monoclinic AgZnInSe3 in Cm by sX-LDA → computed band-gap energy 0.8 eV
rhombohedral In2Al3N5 in R3m, V_N× defect (site 4 of 5), 40-atom cell, from the pure elements by PET-OMat-S (machine-learned potential) → formation energy 3.3 eV
tetragonal LuCo2Ge2 in I4/mmm by HSEsol → N(E) within ~0.4 eV of EF 0.241 states/eV per atom
(100) tetragonal MgGa2GeN4 surface in I-42m, 11.4 Å film by vdW-DF-cx → electron affinity (EA) 5.9 eV
(101) tetragonal BaIr2B2 surface in I4/mmm, 7.4 Å film by PBEsol → surface formation energy 1.6 J m⁻²
tetragonal SrAgZnSi2 in I-4m2 by MACE-MPA-0 (machine-learned potential) → volume per atom 20 Å^3/atom
tetragonal VPt7 in I4/mmm by MEAM (force field) → GH 82.80 GPa, Young's modulus (Voigt–Reuss–Hill average) 226.4 GPa, elastic constant C11 362.1 GPa, elastic constant C12 251.0 GPa, elastic constant C13 235.3 GPa, elastic constant C33 397.7 GPa
tetragonal Pt2Pd9Cu in P4/mmm, V_Cu× defect, 48-atom cell, from the pure elements by PET-MAD-S 1.6 (machine-learned potential) → formation energy 1.7 eV
(100) tetragonal TiNi4Cu3 surface in I4/mmm, 9.1 Å film by HSE06 (remark: doubtful: it includes the strain energy of another functional's geometry) → surface formation energy 1.9 J m⁻²
monoclinic Rb2NaMnO4 in P21/m by r2SCAN → net magnetization 0.2 μB per atom
monoclinic ThSe2Cl2 in C2/m, two-dimensional (2D) nanosheet, 1 layer by rVV10 → electron affinity (EA) 4.3 eV
TiAg3 in Fm-3m by EAM (force field) → volume per atom 18 Å^3/atom
rhombohedral Rb3KIn4Sb4H4 in R3m by PET-OMat-S (machine-learned potential) → θD^el 167.5 K
(100) tetragonal FePd3 surface in I4/mmm, 3.8 Å film by BLYP → net magnetization 1.1 μB per atom
rhombohedral HfZr3NbN5 in R3m, B_i× defect, 30-atom cell by r2SCAN+D3(BJ)-ATM → N(E) within ~0.4 eV of EF 0.293 states/eV per atom
monoclinic Mg2Zn6S7Se in Pm, P_S defect (site 1 of 7), 1 in 14 by r2SCAN+D3(BJ)-ATM (remark: doubtful) → computed widest gap in the density of states around EF 1.976 eV
trigonal CoCu3Al6 in P3m1, Zn_Al defect (site 6 of 6), 1 in 18 by r2SCAN+rVV10 → energy of substitution 0.1 eV
rhombohedral Ni3In2Se2 in R-3m, Pt_Ni defect, 1 in 12 by r2SCAN+rVV10 → N(E) within ~0.4 eV of EF 0.470 states/eV per atom
TiV5 in Cmmm, (100) surface, 8.6 Å film by HSEsol → N(E) within ~0.2 eV of EF 0.908 states/eV per atom
InAlSb2 in R3m, under -1% of biaxial strain in the (0001) plane ({111} on the underlying cubic axes) by PBEsol → computed widest gap in the density of states around EF 0.439 eV, computed HOMO-LUMO gap 0.439 eV
rock-salt barium monoxide, Si_O defect, 12.5% Si by LDA → computed HOMO-LUMO gap 0.000 eV
tetragonal Ba2CaPd3Bi4 in P-4m2 by HSE06 → N(E) within ~0.4 eV of EF 0.403 states/eV per atom
BaMg2Bi2 in I4/mmm by mBEEF → computed band-gap energy 0.3 eV
(11-20) rhombohedral BaOsF6 surface in R-3m, 3.8 Å film by HSE06 → largest single-site spin moment (m_max) 1.244 Bohr magnetons
ReO3-type tungstic oxide by HISS → computed widest gap in the density of states around EF 2.258 eV, computed HOMO-LUMO gap 2.258 eV; vs lab value: WO3 (P21/c): band gap 2.7 eV
(110) tetragonal Sc3BC3 surface in P4/mmm, 9.3 Å film by PBEsol → electron work function 3.8 eV
tetragonal K2AuBr4 in P4/mmm, V_Br× defect, 28-atom cell, from the pure elements by HSE06 (remark: doubtful: it includes the strain energy of another functional's geometry) → formation energy 0.7 eV
cubic NaBaHgSb in F-43m, V_Hg× defect, 32-atom cell, from the pure elements by AM05 (remark: doubtful: it includes the strain energy of another functional's geometry) → formation energy 0.4 eV
RuAl2 in I4/mmm, (001) surface, 4.2 Å film by HSE06 → computed band-gap energy 0.0 eV; vs lab value: bulk RuAl2 (Fddd): band gap 0.3 eV (polycrystal, 95% dense, Arrhenius fit of resistivity above 500 K)
orthorhombic AgCu5 in Amm2 by EAM (force field) → GH 38.28 GPa, Young's modulus (Voigt–Reuss–Hill average) 104.9 GPa, polycrystalline Poisson's ratio ν (Hill average) 0.370, polycrystalline longitudinal sound velocity 4.499 km/s, transverse sound velocity vt of the polycrystalline aggregate 2.045 km/s, θD^el 292.9 K
ScAg8 in I4/mmm, (110) surface, 12.2 Å film by HSEsol (remark: doubtful: it includes the strain energy of another functional's geometry) → surface formation energy 1.0 J m⁻²
orthorhombic RbBeCl3 in Cmc21 by HSE06 → unit-cell parameter a 6.975 Å, lattice parameter b 14.29 Å, unit cell dimension c 5.761 Å, crystal density 2.323 g cm⁻³, mean nearest-neighbour distance 2.278 Å, shortest interatomic distance d_min 1.980 Å